Task: estimate the HSE result for tetragonal CoPtNi2Al4 [I4mm].
Answer: calculated VBM–CBM gap 0.0 eV

Q: What does BEEF-vdW give for monoclinic FeCo2Ge4 [C2/m] ((001) biaxial strain, ε∥ = +2.4%, ε⊥ = 0)?
A: The DOS near EF (about ±0.2 eV) is 0.477 states/eV per atom, the spin polarization near the Fermi level is -16.18 % and the highest spin magnetic moment among all atomic sites is 0.441 μ_B.

Measurements on SiO2 (Cc) find a volume of 14.74 Å³/atom (diffraction).
Task: estimate the MACE-MPA-0 (machine-learned potential) result for SiO2 [Cc].
Answer: average volume per atom 16 Å^3/atom

Q: What does PBEsol+DMFT give for monoclinic Ti5Te6Se2 [C2/m] (same cell size and shape as Hf5Te6Se2)?
A: The calculated VBM–CBM gap is 0.0 eV.

When YGa (Cmcm) is measured, the formation enthalpy is -140 kJ/mol (powder, high-temperature direct synthesis calorimetry).
Task: estimate the BEEF-vdW result for orthorhombic YGa [Cmcm].
Answer: ΔHf -0.7 eV atom⁻¹

Q: What does r²SCAN give for Cu2WSe5 [C2/m]?
A: The calculated density is 5.862 g/cm3, the average nearest-neighbor distance is 2.350 Å, the cell parameter a is 12.18 Å, the lattice parameter b is 7.581 Å, the unit-cell edge length c is 10.25 Å and the β angle of the conventional unit cell is 122.3 degrees.

Q: What does r²SCAN give for orthorhombic Cr6FeCoB4 [Amm2] ((001) biaxial strain, ε∥ = +1.6%, ε⊥ = 0)?
A: The DOS near EF (about ±0.4 eV) is 0.738 states/eV per atom, the ΔE vs. the undeformed cell is 10.31 meV/atom and the ⟨σ∥⟩ (tension positive) is 11.25 GPa.

Task: estimate the GGA-PBEsol result for rhombohedral CsAsCl6 [R-3m].
Answer: lowest q = 0 optical phonon frequency ν_opt (minus sign if imaginary) -30.52 1/cm

Task: estimate the LDA result for Ca2Al3Ga5 [Amm2].
Answer: DOS near EF (about ±0.2 eV) 0.238 states/eV per atom

Task: estimate the GGA-PBEsol result for orthorhombic AuPd3 [Cmmm] (at 6 GPa).
Answer: calculated VBM–CBM gap 0.0 eV

Q: What does r²SCAN give for tetragonal VIr4Ni3 [I4/mmm]?
A: The DOS near EF (about ±0.2 eV) is 1.036 states/eV per atom, the arithmetic mean of the Voigt and Reuss shear moduli is 144.6 GPa, the polycrystalline Young's modulus (Hill) is 373.6 GPa, the single-crystal elastic constant C11 is 470.4 GPa, the single-crystal elastic constant C12 is 214.7 GPa and the single-crystal elastic constant C13 is 236.5 GPa.

Q: What does r²SCAN give for cubic hafnium oxysulfide [P2_13] (+3% axial strain in the [001] direction) (remark: without LO-TO splitting)?
A: The ω_max(Γ) is 598 1/cm.